With DFT-PBEsol, we obtain for ThOsH6 (R-3m) (+2% biaxial strain in the (10-10) plane) (remark: without LO-TO splitting) a top optical phonon of 2037 cm-1.
In the lab, InAs (P63mc) shows a highest zone-centre phonon of 217.2 cm⁻¹ (nanostructure, 78 K, Raman scattering). Calculations on WZ InAs (-0.8% uniaxial strain along [0001]) with DFT-PBEsol (remark: without LO-TO splitting) yield a top optical phonon of 212 cm-1.
Calculations on LaGd2In3 (P4/mmm) with DFT-PBEsol yield a lowest optical phonon at the zone centre (negative if imaginary) of 56.66 cm⁻¹.
With SOGGA, we obtain for MnPd2In (Fm-3m) (+1.5% biaxial strain in the (001) plane) a net moment of 1.05 μB/atom.